Computed values

At the rSCAN level, Ga3Al2P5 (Imm2) (remark: doubtful) shows an electron band mass of 0.36 m0.
According to PBE, LiGaO2 (I41/amd) (cell parameters taken from LiInO2) has a mean NN distance of 2.048 Å and an average distance from the Ga site to its 6 nearest neighbors of 2.141 Å.
According to r2SCAN, a nanosheet of TiPt2S2Se4 (remark: doubtful) has a CBM depth below vacuum of 4.97 eV.
According to PBEsol, MgZn3Se4 (Cm) has a crystallographic density Dx of 4.777 g/cm³, a mean NN distance of 2.454 Å, an a-axis lattice constant of 14.96 Å, a unit cell dimension b of 4.029 Å, a c of 6.991 Å and a cell angle beta (conventional cell) of 117.8 deg.
According to PBEsol, Pd4Au3Ag2Sn3 (P-3m1) has a V/N of 17.1 A^3/atom.
At the PET-OMat-S (machine-learned potential) level, RuNi2Si6 (I4/mmm) shows a lowest Γ-point phonon frequency excluding acoustic modes (imaginary reported as negative) of 95.39 cm^-1.
According to PBEsol, LiSrGaP2 (I-4m2) (-2% [110] uniaxial strain) has a mean transverse normal strain of 0.603 %.
At the PBEsol level, Mo3Cr3Si2 (R32) (-3% [0001] uniaxial strain) shows a mean transverse normal strain of 0.893 %.
According to PBE0@PBE, Pb2TeSeO6 (Pm) (-1% [010] uniaxial strain) has a calculated direct gap Eg,dir of 4.381 eV.
According to rVV10, B2NP (P-6m2) (remark: without LO-TO splitting) has a top zone-centre optical mode of 1322 cm^-1.
At the PBE+D3(BJ) level, TaW2SnSe8 (Pmm2) shows a calculated E_gap of 0.00 eV.
According to r2SCAN, Ni3Fe (R-3m) has a DOS within ~0.2 eV of EF of 0.943 states/eV per atom, a Fermi velocity averaged over the Fermi surface of 3.447 10⁵ m/s, a spin polarization around the Fermi energy of -70.58 % and a largest on-site spin moment of 2.922 Bohr magnetons. When Ni3Fe (Pm-3m) is measured, the ordered moment is 2.97 μB (for Fe, neutron diffraction).
According to SevenNet-0 (machine-learned potential), YLuO3 (R-3c) (remark: without LO-TO splitting) has a top zone-centre optical mode of 626 cm^-1.
At the LDA level, H2InFeO4 (Pm) shows a magnetization M of 0.00 μB/atom.
At the PBE level, K2Au2GeSe4 (Fddd) (cell parameters taken from K2Ag2GeSe4) shows a calculated E_gap of 0.90 eV.
At the rev-vdW-DF2 level, BaSr4 (R-3m) shows a ΔHf of 0.00 eV atom⁻¹.